crystal, symmetry, case, method, remark, result, lab value
NbV2In, P4/mmm, -, DFT-LDA, -, DOS near EF (about ±0.4 eV) 0.855 states/eV per atom; mixing enthalpy with respect to P4/mmm Nb₃In and P4/mmm V₃In 39.20 meV/atom, -
Cs2SrSnTe4, I-42m, on the lattice of Rb2SrSnTe4, DFT (PBEsol), -, theoretical direct band gap 1.184 eV, -
ZnMgSi₂As₄, "Pc, No. 7", -, DFT (r2SCAN), -, theoretical density 4.110 g/cm^3; mean NN distance 2.392 angstrom; a 6.545 angstrom; b-axis length 6.811 angstrom; unit-cell parameter c 10.39 angstrom; cell angle beta (conventional cell) 129.0 degrees, -
Mo₆NbV, "Amm2, No. 38", -, TPSS, -, DOS near EF (about ±0.2 eV) 0.534 states/eV per atom, -
Ti₂Mg₂SrO₇, "Imm2, No. 44", "uniaxial [100] strain of -3%, laterally clamped", hybrid DFT (HSE06), -, theoretical electronic band gap 3.83 eV, -
BeNaAs, "P6̄m2, No. 187", -, PET-OMat-S+D3(BJ) (machine-learned potential), -, B0 49 GPa, -
β-V₂O₅, "P2₁/m, No. 11", under uniaxial strain of +1.2% in the [100] direction, rVV10, without LO-TO splitting, highest optical phonon frequency at Γ 1044 1/cm, "unstrained V2O5 (P21/m): highest zone-centre phonon = 1017 cm⁻¹ (powder, Raman spectroscopy)"
InYLi₂SeS₃, "Pm, No. 6", -, DFT (r2SCAN), -, theoretical density 4.008 g/cm^3; mean NN distance 2.663 angstrom; a 6.686 angstrom; b-axis length 3.869 angstrom; unit-cell parameter c 6.702 angstrom; cell angle beta (conventional cell) 110.2 degrees, -